Simulation summary

Q: What does PET-OMat-S (machine-learned potential) give for As on the Se site (As_Se) in Cd2SSe [P3m1] (1 in every 9 substituted)?
A: The substitutional energy is 1.73 eV.

Q: What does WC give for the MgCuAl2 (001) surface [Cmcm] (14.1 Å thick layer)?
A: The DOS within ~0.2 eV of EF is 0.376 states/eV per atom.

Q: What does PW91 give for V substituting for Zr (site 1 of 2) in a sheet of Zr2N2ClBr (1 in 8) (remark: doubtful)?
A: The work function φ is 5.16 eV.

Task: estimate the DFT (PBEsol) result for Zr substituting for Ti in TiWCN [P3m1] (25% Zr) (remark: doubtful).
Answer: total spin magnetic moment of the cell 0.057 μ_B

Task: estimate the SevenNet-l3i5 (machine-learned potential) result for InGa5P3Sb3 [Cm].
Answer: mean atomic volume 25.7 Å^3/atom

Task: estimate the SevenNet-l3i5 (machine-learned potential) result for ScAl2InO6 [R3].
Answer: mean atomic volume 10.3 Å^3/atom

Q: What does r2SCAN+D3(BJ) give for a sheet of tolbachite (CuCl2) (2 monolayers)?
A: The net spin moment is 0.33 μ_B/atom.

Q: What does DFT (PBEsol) give for the Pt2GeSi (001) surface [P2_1/c] (11.0 Å thick layer)?
A: The γ_surf is 1.50 J/m^2.

Q: What does LAK give for a neutral Bi vacancy in BiTaN2S [P-6m2] (30-atom cell)?
A: The DOS within ~0.4 eV of EF is 0.289 states/eV per atom.

Task: estimate the DFT (PBE) result for the (100) surface of Ge5Si [I-4m2] (6.1 Å film, hydrogen-capped).
Answer: theoretical direct gap Eg,dir 1.431 eV

Q: What does DFT (PBE) give for the NiCu2 (100) surface [Immm] (5.0 Å thick layer) (remark: doubtful: it includes the strain energy of another functional's geometry)?
A: The γ_surf is 1.84 J/m^2.

Task: estimate the PW91 result for the Al2InGa3Sb6 (10-10) surface [P31m] (6.6 Å thick layer) (remark: doubtful: it includes the strain energy of another functional's geometry).
Answer: γ_surf 0.46 J/m^2

Task: estimate the DFT (PBEsol) result for the Tl2ZnGeSe4 (100) surface [I-42m] (4.0 Å thick layer).
Answer: γ_surf 0.25 J/m^2

Q: What does DFT (PBE) give for 1T-CoTe2?
A: The DOS within ~0.2 eV of EF is 0.548 states/eV per atom and the avg. Fermi velocity vF is 5.244 10⁵ m/s.

Task: estimate the SevenNet-l3i5 (machine-learned potential) result for the Li2LuIn (110) surface [Fm-3m] (9.6 Å thick layer).
Answer: γ_surf 0.53 J/m^2

Task: estimate the DFT (PBEsol) result for Cd on the Ga site (Cd_Ga) in Be4ReGa [F-43m] (1 in every 4 substituted) (remark: doubtful).
Answer: lattice volume change on a per-atom basis 2.322 %

Q: What does r2SCAN+rVV10 give for the Ni5CuAl6 (010) surface [Cmmm] (18.3 Å thick layer)?
A: The work function φ is 4.86 eV.

Q: What does DFT-LDA give for double perovskite Ba2LiReO6?
A: The theoretical VBM–CBM gap is 1.84 eV.

Q: What does PBE+D3(BJ) give for TaNbW2SSe7 [Pm]?
A: The ΔEf is -0.72 eV atom⁻¹.

Q: What does DFT (PBE) give for a (10-10) film of ZnO (with a thickness of about 11 Å)?
A: The length of lattice vector a is 3.287 Å, the b is 5.306 Å, the average nearest-neighbor distance ⟨dNN⟩ is 1.944 Å and the separation of the outermost nuclei along the surface normal is 9.427 Å.

Q: What does DFT (PBE) give for the CdHg4Se4Te (010) surface [Imm2] (9.0 Å thick layer)?
A: The ionisation energy is 5.25 eV.

Task: estimate the r2SCAN meta-GGA result for the Hf2CN (11-20) surface [R-3m] (4.8 Å thick layer).
Answer: work function φ 3.42 eV

Task: estimate the EAM (force field) result for the (110) surface of TaMo [Pm-3m] (18.1 Å film).
Answer: γ_surf 2.16 J/m^2

Q: What does DFT (PBE) give for the CdHgS2 (100) surface [Pmn2_1] (6.3 Å thick layer)?
A: The γ_surf is 0.24 J/m^2.

Q: What does DFT-LDA give for the (110) surface of Pb4SnSe5 [I4/mmm] (12.1 Å film) (remark: doubtful: it includes the strain energy of another functional's geometry)?
A: The γ_surf is 0.32 J/m^2.

Q: What does rev-vdW-DF2 give for Cu3TaSeS3 [R3m] (remark: doubtful: it includes the strain energy of another functional's geometry)?
A: The formation energy referenced to the P-43m phases of Cu3TaS4 and Cu3TaSe4 is -4.618 meV atom⁻¹.

Task: estimate the DFT (PBE) result for a sheet of SnBi2Se2Te2 [R3m] (1 layer) (remark: doubtful).
Answer: conduction band minimum below the vacuum level 3.46 eV

Q: What does revPBE give for SnCSi4 [P1] (remark: doubtful: it includes the strain energy of another functional's geometry)?
A: The ΔEf is 0.24 eV atom⁻¹.

Q: What does r2SCAN meta-GGA give for GaAl5P3As3 [P3m1]?
A: The ΔEf is -0.65 eV atom⁻¹.

Task: estimate the PBE0@PBE result for InAl3O6 [Cm].
Answer: theoretical VBM–CBM gap 5.55 eV

Task: estimate the rSCAN result for the CaGa2Sb2 (11-20) surface [R-3m] (4.4 Å thick layer).
Answer: ionisation energy 4.50 eV

Task: estimate the MACE-MPA-0+D3(BJ) (machine-learned potential) result for Zr3GeO8 [I-42m].
Answer: mean atomic volume 11.2 Å^3/atom
As measured, Zr3GeO8 (I-42m) has a volume of 10.91 Å³/atom (diffraction).